Crystal; Symmetry; System; Theory; Remark; Result; experimental value
In2GaAlO6; P-6m2; +1.5% strain applied along the [0001] axis; rSCAN; -; theoretical band gap Eg 2.4 eV; -
arsenic; Cmce; at 2 GPa; PBE+D3(BJ); -; mean atomic volume 21 Å³ per atom; As (Cmce) at ambient pressure: volume = 22.43 Å³/atom (diffraction)
Ga3AsSb2; P3m1; -; DFT-PBE; -; mean atomic volume 28 Å³ per atom; -
Cu2SSe; P-6m2; at 6 GPa; SevenNet-0 (machine-learned potential); -; mean atomic volume 18 Å³ per atom; -
Ag3CuCl2Br2; R-3m; at 3 GPa; DFT-PBE; -; mean atomic volume 21 Å³ per atom; -
Sn5Bi; R-3m; -; DFT-PBE; -; DOS within ~0.2 eV of EF 0.444 states/eV per atom; -
AlIn3N4; P-43m; -; LAK; -; conduction-band effective mass 0.12 m₀; -
In2NP; P-6m2; -; DFT (LDA); doubtful; DOS within ~0.2 eV of EF 0.201 states/eV per atom; -
gallium phosphide; Pa-3; -; DFT-r2SCAN; -; theoretical band gap Eg 0.5 eV; GaP (zincblende, F-43m): band gap = 2.3 eV (300 K)
Li2Ag; P6/mmm; -; DFT-r2SCAN; -; E_f -0.1 eV/atom; -
HfZrN2; P-3m1; -; MACE-MPA-0 (machine-learned potential); -; bulk elastic modulus 243 GPa; -
yttrium tantalate; P2_1; -; DFT-PBEsol; -; "transverse elastic wave velocity in the polycrystal 3.321 km/s; elastic Debye temperature θD 485.0 K"; -
YGaAl4N6; Cm; +4.5% biaxial strain parallel to (100), zero out-of-plane strain; HSE06@PBE; -; theoretical band gap Eg 3.3 eV; -
InYAlN3; P2_1; -; RPBE; doubtful: it includes the strain energy of another functional's geometry; E_f -0.7 eV/atom; -
antiperovskite Mn3ZnC; Pm-3m; spin-polarized, FM; DFT-PBE; -; total magnetic moment per atom 1.4 Bohr magnetons per atom; Mn3ZnC (perovskite, Pm-3m): saturation moment per atom = 0.6 μB
PtNiGeSi; Pmn2_1; +3% strain applied along the [010] axis; DFT (LDA); -; mean atomic volume 14 Å³ per atom; -